First-principles data

rVV10 gives ZrHfS<sub>2</sub>Te<sub>2</sub> (space group No. 8) ((100) in-plane biaxial strain of +2%, no out-of-plane cell relaxation) a lowest optical phonon at the zone centre (negative if imaginary) of 56.06 cm⁻¹.
GGA-PBEsol gives Al<sub>2</sub>GaN<sub>3</sub> (space group No. 129) ((110) biaxial strain, ε = -1.2%) a lowest optical phonon at the zone centre (negative if imaginary) of 144.2 cm⁻¹, a mean lattice thermal conductivity at 300 K of 22.48 W/(m K), a lattice thermal conductivity across the c axis at 300 K of 25.48 W/(m K), a lattice thermal conductivity along the c axis at 300 K of 16.49 W/(m K) and a mean lattice thermal conductivity at 300 K with a single isotope of each element of 22.60 W/(m K).
PET-MAD-S 1.6 (machine-learned potential) gives Al4PAsSb2 (space group R3m) (+2.4% shear strain between [1-100] and [11-20]) a lowest optical phonon at the zone centre (negative if imaginary) of 45.98 cm⁻¹.
vdW-DF3-opt1 predicts that VAg<sub>3</sub>S<sub>3</sub>Se (space group No. 160) has a hole mass (harmonic mean over directions) of 0.666 m_e.
RPA@r2SCAN gives ZrYP<sub>2</sub> (space group No. 166) an energy of formation of -1.6 eV/atom.
PET-OMat-S (machine-learned potential) gives NiCoAg<sub>10</sub> (space group No. 139) a lowest optical phonon at the zone centre (negative if imaginary) of 53.58 cm⁻¹.
r²SCAN gives Sc<sub>4</sub>Sb<sub>3</sub>S (space group No. 65) a lowest optical phonon at the zone centre (negative if imaginary) of 78.81 cm⁻¹.
r2SCAN-L predicts that Cs2ZnCl2Br2 (space group I4/mmm) has a mean electron mass of 0.53 m_e.
r2SCAN+rVV10 predicts that ZnHg<sub>3</sub>CdSe<sub>5</sub> (space group No. 44) (pressure: 2 GPa) has a volume of 27 Å³/atom.
r²SCAN gives Li<sub>2</sub>Na<sub>2</sub>K<sub>4</sub>TeSe<sub>3</sub> (space group No. 42) a mean electron mass of 0.28 m_e.
HISS gives CuPd2In (space group Fm-3m) (remark: without LO-TO splitting) a top optical phonon of 185 cm-1.
r²SCAN gives Zr4CdGa (space group I422) (+2% uniaxial strain along [110], other dimensions held) a mean distance to the nearest neighbour of 2.867 Å, a shortest distance from Ga to its first shell of neighbours of 2.665 Å and a longest distance from Ga to its first shell of neighbours of 2.999 Å.
PET-OMat-S (machine-learned potential) gives ordered Cd<sub>0.5</sub>Zn<sub>0.5</sub>Te (space group No. 25) ((001) biaxial strain, ε = +1%) an energy relative to the unstrained cell of 0.904 meV/atom and a mean in-plane stress, positive in tension of 0.437 GPa.
r2SCAN+D3(BJ) gives antimony sulfide iodide (space group No. 12) (remark: without LO-TO splitting) a top optical phonon of 322 cm-1.
r²SCAN gives BaSrZn (space group F-43m) an electron-phonon coupling constant λ of 1.063 and an electrons' mean free path at 300 K of 1.595 nm.
r²SCAN predicts that Ru<sub>2</sub>CaS<sub>6</sub> (space group No. 162) has a bulk modulus of 102 GPa.
GGA-PBEsol gives Ti<sub>2</sub>PbO<sub>5</sub> (space group No. 59) a lowest optical phonon at the zone centre (negative if imaginary) of 37.92 cm⁻¹, a mean electronic relative permittivity of 5.244, a mean lattice thermal conductivity at 300 K of 2.797 W/(m K), a mean lattice thermal conductivity at 300 K with a single isotope of each element of 2.806 W/(m K) and a long-wavelength refractive index (mean over directions) of 2.290.
MACE-MPA-0 (machine-learned potential) predicts that Hf<sub>4</sub>AsC<sub>2</sub>S (space group No. 187) has an energy of formation of -1.2 eV/atom.
PET-MAD-S 1.6 (machine-learned potential) predicts that dicopper tin trisulfide (space group No. 44) has a volume of 20 Å³/atom. When Cu2SnS3 (Cc) is measured, the volume is 20.06 Å³/atom (293 K, diffraction).
TM predicts that In<sub>2</sub>AlMg (space group No. 119) ((001) biaxial strain, ε = +1.5%) (remark: doubtful) has an energy relative to the unstrained cell of 1.925 meV/atom.
r²SCAN predicts that VTa<sub>2</sub>ZrSi<sub>2</sub> (space group No. 8) has a mean distance from the V site to its 15 nearest neighbours of 3.016 Å.
HISS gives AlGaMgSeS<sub>2</sub>Te (space group No. 1) a theoretical smallest direct gap of 3.491 eV.
GGA-PBEsol predicts that TlMgCsF<sub>4</sub> (space group No. 107) has a volume of 18 Å³/atom.
HSE06 gives YAsTe (space group No. 129) (pressure: 1.5 GPa) (remark: without LO-TO splitting) a top optical phonon of 191 cm-1.
PET-OMat-S (machine-learned potential) predicts that RhMg<sub>2</sub> (space group No. 164) (remark: without LO-TO splitting) has a top optical phonon of 358 cm-1.
r2SCAN-L gives Sn2SSeTe2 (space group P3m1) ((0001) biaxial strain, ε_∥ = +2%, ε_⊥ = 0) a density of states within about 0.2 eV of the Fermi level of 0.183 states/eV per atom.
GGA-PBEsol gives Be<sub>2</sub>GeSiAs<sub>4</sub> (space group No. 82) an energy of formation of -0.2 eV/atom.
GGA-PBEsol predicts that Cd1 Cu2 O2 Pb1 Te2 (space group #42) (at 2 GPa) (remark: without LO-TO splitting) has a top optical phonon of 487 cm-1.
r²SCAN gives V<sub>2</sub>Nb<sub>3</sub>HfN<sub>6</sub> (space group No. 156) a phonon-limited resistivity at 300 K of 38 μΩ cm.
PET-OMat-S (machine-learned potential) predicts that Hg<sub>4</sub>CeSr<sub>3</sub> (space group No. 229) has a bulk modulus of 33 GPa.
LDA gives SnGe<sub>8</sub>Pb<sub>3</sub> (space group No. 25) (pressure: 0.5 GPa) a volume of 27 Å³/atom.
rVV10 predicts that Pd<sub>3</sub>TeSe<sub>5</sub> (space group No. 156) has a density of states within about 0.2 eV of the Fermi level of 0.479 states/eV per atom, a shear modulus (Hill average) of 21.17 GPa, a Young's modulus (Hill average) of 57.09 GPa, an elastic constant C11 of 120.7 GPa, an elastic constant C12 of 52.60 GPa and an elastic constant C13 of 43.91 GPa.